Simulation summary

We ran DFT-LDA on YRh (P63/mmc) and found that its electronic density of states near the Fermi level (within about 0.2 eV) is 0.429 states/eV per atom and its average band velocity magnitude at E$_F$ is 4.561 10⁵ m/s. When Zn$_5$Se$_2$S$_2$Te (Imm2) is calculated with r2SCAN meta-GGA, the K$_0$ is 66 GPa. We ran RS-DDH on B$_5$N$_4$As (I$\bar{4}$) and found that its computed direct band gap is 4.821 eV. We ran rMS-RPBEl on ordered Si$_{0.5}$Ge$_{0.125}$Sn$_{0.375}$ (R3) and found that its atomic volume is 23.1 Å³ per atom. When GaAu$_2$LuS$_4$ (I$\bar{4}$) is calculated with r²SCAN+D4, the atomic volume is 22.8 Å³ per atom. We ran HSE06+D3 on TeO$_2$ (tellurium dioxide) (Pmc2$_1$) and found that its computed direct band gap is 4.391 eV. Experiment gives TeO2 (alpha-TeO2 (paratellurite), P41212) a smallest direct gap of 3.79 eV (powder, diffuse reflectance spectroscopy). We ran HSE06 hybrid DFT on InBaSr$_2$ (P4mm) (lattice fixed to that of Sr$_2$BaAl) (remark: without LO-TO splitting) and found that its highest phonon wavenumber at q = 0 (without LO–TO splitting) is 103 cm⁻¹. We ran DFT (PBEsol) on Cd2ZnF6 (P-3m1) and found that its atomic volume is 11.5 Å³ per atom.